[LDA] WMoO6 (#38), 2D form, 2 layers (remark: doubtful): electron work function = 8.96 eV
[PBE] Ti (P6/mmm), (10-10) surface, 12.9 Å film: DOS within ~0.2 eV of E_F = 1.370 states/eV per atom
[PET-MAD-S 1.6 (machine-learned potential)] (010)-oriented ZrTiNbN3 surface (#44), 8.8 Å film: surface energy σ = 1.15 J/m^2
[PBE+D3(BJ)] InAl2P2As (Imm2), (100) surface, 6.0 Å film: theoretical energy gap = 0.49 eV
[LAK] Sn2S3Te (#156) (remark: doubtful): DOS within ~0.4 eV of E_F = 0.179 states/eV per atom
[PBEsol] WC-type tungsten mononitride: DOS within ~0.4 eV of E_F = 0.508 states/eV per atom
[PBE] C38-type manganese aluminum germanide, Co substituting for Mn (Co_Mn), 25% Co: DOS within ~0.4 eV of E_F = 0.481 states/eV per atom, DOS spin polarization near E_F = -27.68 %, net spin magnetic moment per cell = 4.332 μ_B, maximum spin magnetic moment on a single atom = 1.720 μ_B
[PBEsol] LiYHfZr (#156), neutral Li antisite on the Zr site (Li_Zr), 36-atom cell: average outward displacement of the defect's nearest neighbors = -0.024 Å, maximum host-atom displacement Δr_max = 0.111 Å
[PBE] (010)-oriented TaTiSi2 surface (#65), 11.1 Å film: DOS within ~0.2 eV of E_F = 0.581 states/eV per atom
[PBE] (110)-oriented HfTiN2 surface (#123), 4.4 Å film: electron work function = 2.74 eV
[PBEsol] (11-20)-oriented TaNbC surface (#156), 4.7 Å film: surface energy σ = 3.49 J/m^2
[SevenNet-l3i5 (machine-learned potential)] YScGa4N6 (#8): Hill shear modulus = 58.62 GPa, Young's modulus (Voigt–Reuss–Hill average) = 155.6 GPa
[rev-vdW-DF2] rhombohedral germanium monoselenide (#160) (remark: doubtful): orientationally averaged effective hole mass (harmonic average) = 0.197 m_0
[vdW-DF2] r-boron nitride (#160), 2D form, 3 layers (remark: doubtful): VBM depth below vacuum = 5.88 eV
[r²SCAN] mixed-valence perovskite CsAuBr3: cell parameter a = 7.798 Å, lattice parameter c = 11.50 Å [measured: a = 7.759, c = 11.308 Å (tetragonal distorted perovskite, powder X-ray diffraction)]
[PBE+D3(BJ)] BiSbSe2Te (C2/m): volume per atom = 29.0 Å^3/atom
[PBEsol] Cu (copper) (#225), (110) face, 3.9 Å film: DOS within ~0.2 eV of E_F = 0.338 states/eV per atom
[PBEsol] GaAl3SbAs3 (#38): formation energy per atom = -0.29 eV/atom
[LDA] GeIn2Te4 (#160), 2D form, 1 layer: DOS within ~0.2 eV of E_F = 0.258 states/eV per atom
[rev-vdW-DF2] In2TeSe (#8) (remark: doubtful: the gap is so narrow that the bands may be crossed or inverted): theoretical energy gap = 0.09 eV
[PBE] Hf2TiC3 (#164): DOS within ~0.2 eV of E_F = 0.146 states/eV per atom, Hill shear modulus = 177.0 GPa, Young's modulus (Voigt–Reuss–Hill average) = 426.1 GPa, single-crystal elastic constant C11 = 472.3 GPa, single-crystal elastic constant C12 = 120.0 GPa, single-crystal elastic constant C13 = 128.1 GPa
[LDA] wurtzite BP (P63mc): theoretical energy gap = 0.95 eV [measured: BP (F-43m): band gap 2.0 eV (300 K)]
[LDA] CdHgZnS3 (#44): min. optical phonon freq. at Γ (imag. as negative) = 32.25 1/cm
[PBE] (001)-oriented Au4Ag surface (#71), 22.1 Å film: electron work function = 4.93 eV